Calculated properties

PBE gives the (001) facet of fcc In (film 12.0 angstroms in thickness) a vacuum work function of 3.94 eV. When In (I4/mmm) is measured, the work function is 4.12 eV.
r2SCAN gives a two-dimensional structure of WReMoS$_{6}$ a vacuum work function of 4.08 eV.
PBEsol predicts that the (11$\bar{2}$0) facet of FeCoNi (P3m1) (film 6.1 angstroms in thickness) has a vacuum work function of 4.43 eV.
SCAN predicts that a (110) thin film of Mg$_{2}$Si (approx. thickness 11 Å, Ca instead of the outermost Mg) has a vacuum work function of 2.67 eV.
PBEsol predicts that a (111) thin film of NiSi$_{2}$ (approx. thickness 12 Å, V instead of the outermost Si) has a vacuum work function of 3.96 eV.
PBE gives the (110) surface of AgAl3 (P2/c) (14.3 Å film) a vacuum work function of 4.21 eV.
PBE gives the (010) surface of TaMo (Cmmm) (14.0 Å film) a vacuum work function of 4.63 eV.
PBE gives the (001) facet of alpha-WSi$_{2}$ (film 15.7 angstroms in thickness) a vacuum work function of 4.54 eV. As measured, WSi2 (I4/mmm) has a work function of 4.62 eV.